DFT results

NaLuS2 (sodium lutetium sulfide) in R-3m, (11-20) slab, 5.7 Å film by PBE+D3 => VBM depth below vacuum 4.30 eV
Bi2Te2Se in R-3m, free-standing 2D crystal, 2 layers by LDA => VBM depth below vacuum 5.33 eV
antifluorite Na2Se (110), 19.3 Å film by PBE => VBM depth below vacuum 4.62 eV
3C-GaP (110), 9.6 Å film by PBE => VBM depth below vacuum 5.37 eV [expt.: ionisation energy = 6.01 eV ((110) face)]
ZnGa2S4 (zinc gallium sulfide) in I-42m, (101) slab, 14.0 Å film by HSE06@PBE => VBM depth below vacuum 7.08 eV
CdZnSe2 (cadmium zinc selenide) in P3m1, (11-20) slab, 6.1 Å film by PBE => VBM depth below vacuum 5.87 eV
Ti2N2O (110) in Cmc2_1, 5.1 Å film by PBEsol => VBM depth below vacuum 4.89 eV
Janus SnSSe, free-standing 2D crystal, 3 layers by PBE+D3(BJ) (remark: doubtful) => VBM depth below vacuum 5.65 eV